Simulation summary

r2SCAN meta-GGA run on Ge2Sb2S2Te3 (space group Cm) finished: lattice constant a = 13.30 Å, cell length b = 5.925 Å, c-axis lattice parameter = 9.509 Å, ρ_calc = 5.119 g cm⁻³, mean nearest-neighbour distance = 2.601 Å, angle β between the conventional lattice vectors a and c = 133.7 °
DFT-LDA run on RbO (space group Fm-3m) finished: atomic volume = 19.7 Å³/atom
GW (G0W0 from PBE) run on orthorhombic Ba2ScTaO6 (space group Pmm2) finished: theoretical lowest direct bandgap = 3.019 eV [observed: Ba2ScTaO6 (Fm-3m): band gap 4.66 eV (powder, diffuse reflectance)]
RPBE run on orthorhombic ordered Mg0.4Hg0.6Se (space group Imm2) finished: compression modulus = 46 GPa